Calculated properties

GGA-PBEsol predicts that CFe₂Si₂Zr₂(100) surface in C2/m (11.9 Å thick) has a mean distance to the nearest neighbour of 2.077 Å, a distance between the film's outermost nuclei of 11.08 Å and a shortest distance between two atoms of 1.735 Å.
GGA-PBEsol gives Pt3AgCu8 in C2/m (remark: without LO-TO splitting) a highest zone-center phonon of 255 cm-1.
rev-vdW-DF2 gives an In_Cd center in Ba₂Cd in I4/mmm (1 out of 9) a density of states within about 0.4 eV of the Fermi level of 0.959 states/eV per atom.
HSE predicts that Ag₂GeK₂S₄(001) surface in Fddd (15.5 Å thick) has a calculated band gap of 3.1 eV.
BEEF-vdW predicts that a Vac_Co⁰ center in B2 zirconium cobalt (32-atom supercell) (remark: not the ground state) has a density of states within about 0.4 eV of the Fermi level of 0.976 states/eV per atom, a spin polarisation near the Fermi level of 20.63 %, a net spin moment of the cell of 12.9 μB and a largest spin moment on one atom of 1.184 μB.
vdW-DF3-opt1 gives the (100) surface of Y2CuSe in Cmcm (11.6 Å film) a calculated band gap of 0.0 eV.
TASK predicts that Hf₄NiPd₃Ti₄ in Pm has a density of states within about 0.4 eV of the Fermi level of 0.803 states/eV per atom.
r²SCAN gives a (101̄1)-oriented surface of magnesium hafnate (MgHfO₃) in R3̄ (13.1 Å thick) an ionization potential of 6.5 eV.
GGA-PBEsol predicts that Cu₄NiPt₅(110) surface in P4/mmm (3.8 Å thick) has a density of states within about 0.2 eV of the Fermi level of 1.302 states/eV per atom, a spin polarisation near the Fermi level of -22.12 % and a largest spin moment on one atom of 0.873 μB.
r²SCAN predicts that a Vac_Pd⁰ center (site 1 of 5) in MgMnPd₁₄ in P4/mmm (32-atom supercell) has a mean outward shift of the defect site's first shell of neighbours of -0.037 Å and a largest shift of a host atom of 0.045 Å.
r²SCAN gives SnGe5SeTe5 in Pm a calculated widest gap near the Fermi level of 0.557 eV and a calculated gap between filled and empty levels of 0.557 eV.
r²SCAN predicts that a Vac_Ti⁰ center in C₅Si₃TaTi in P3m1 (supercell size: 40 atoms, reference: pure elements) has a formation energy of 6.1 eV.
r2SCAN+rVV10 gives a Re_Ti center in LiNbO3-type zinc metatitanate in R3c (1 out of 8) a net spin moment of the cell of 3 μB.
GGA-PBEsol gives Ti substituting for Mg (3-fold site) in Mg3BN3 in P63/mmc (1 in 24) a substitution energy of 0.2 eV.
HSE gives Al substituting for Ga in ZrCu2Ga in Fm-3m (1 in 8) a substitution energy of -0.2 eV.
GGA-PBEsol predicts that a Zr_W center in CoPt₂W in I4/mmm (1 out of 9) has a substitution energy of -2.4 eV.
HSE gives the (110) surface of BaCaHgBi2 in Cmc21 (9.4 Å film) a calculated smallest direct gap of 0.966 eV.
HSE gives CdGa₄SSb₄ in R3m a volume of 28 Å³/atom.
GGA-PBEsol gives Ce₂MgNi₂(100) surface in P4/mbm (7.4 Å thick) a magnetic moment of 0.2 μB/atom.
r²SCAN gives Ni₄P₂Ta in P4₂/mnm a density of states within about 0.4 eV of the Fermi level of 0.615 states/eV per atom.
PET-OMat-S (machine-learned potential) predicts that CoNi₂V₃ in P4/mmm has a formation energy of -0.2 eV/atom.
r²SCAN gives ordered Sn₂HgSe₀.₅STe₁.₅ in Pm (remark: doubtful) a hole mass (harmonic mean over directions) of 0.345 m_e.
r2SCAN+D3(BJ) predicts that an atomically thin sheet of S₈Sn₂TiV in P2/m (1 layer thick) has a mean distance to the nearest neighbour of 2.444 Å, a height between the outermost atoms of 2.899 Å, a lattice constant a of 6.223 Å and a lattice constant b of 7.008 Å.
Measurements on Zr0.5Ti0.5O2 (alloy, Pbcn) find a band gap of 3.65 eV (diffuse reflectance at room temperature). WC predicts that ordered Zr₀.₅Ti₀.₅O₂ in P2₁ has a calculated smallest direct gap of 2.711 eV.
HSE predicts that a Ga_Ge center in ordered Sn₀.₁₂₅Ge₀.₁₂₅Si₀.₇₅ in P3m1 (1 out of 4) has a calculated widest gap near the Fermi level of 0.430 eV and a calculated gap between filled and empty levels of 0.000 eV.
LDA gives CSc₄Sn₂ in I4/mmm (remark: doubtful: it includes the strain energy of another functional's geometry) a formation energy of -0.8 eV/atom.
GGA-PBEsol gives the (100) surface of GdAu2Si2 in I4/mmm (4.2 Å film) a magnetic moment of 1.4 μB/atom.
r²SCAN predicts that a Vac_Cs⁰ center (next to 1 Br, 3 Cl and 2 H) in BrCl₂Cs₄H in P2/m (32-atom supercell) has a mean outward shift of the defect site's first shell of neighbours of 0.302 Å and a largest shift of a host atom of 0.523 Å.
BEEF-vdW gives Au₄Lu(110) surface in I4/m (14.1 Å thick) (remark: doubtful: it includes the strain energy of another functional's geometry) a surface energy of 0.9 J/m2.
r²SCAN predicts that Ga substituting for Si (5-fold site) in La2Pt4SnSi3 in C222 (1 in 9) has a density of states within about 0.4 eV of the Fermi level of 0.448 states/eV per atom.
GGA-PBEsol gives C11b molybdenum digermanide(100) surface (9.9 Å thick) a density of states within about 0.2 eV of the Fermi level of 0.580 states/eV per atom.
HSE predicts that MoNb₂Si₂ in P4/mbm has a density of states within about 0.4 eV of the Fermi level of 0.465 states/eV per atom.